{"compound": "CS2", "space_group": "Pnma", "system": "at 0.5 GPa", "method": "PBEsol+D3(BJ)", "lowest zone-centre optic mode frequency (negative when imaginary) [cm^-1]": 28.55}
{"compound": "FeCo2Ga", "space_group": "Fm-3m", "lab value": "formation enthalpy -103 kJ/mol (give or take 0.027, at 298 K, by direct synthesis calorimetry)", "method": "PBEsol", "formation energy [eV per atom]": -0.2}
{"compound": "Sr2VInAl2S8", "space_group": "P-42m, tetragonal", "method": "HSE06", "formation energy [eV per atom]": -1.5}
{"compound": "CdVO3", "space_group": "I4/mcm, tetragonal", "lab value": "CdVO3 (Pnma): volume 13.39 Å³/atom (diffraction)", "method": "PBEsol", "remark": "doubtful", "volume [Å^3/atom]": 10}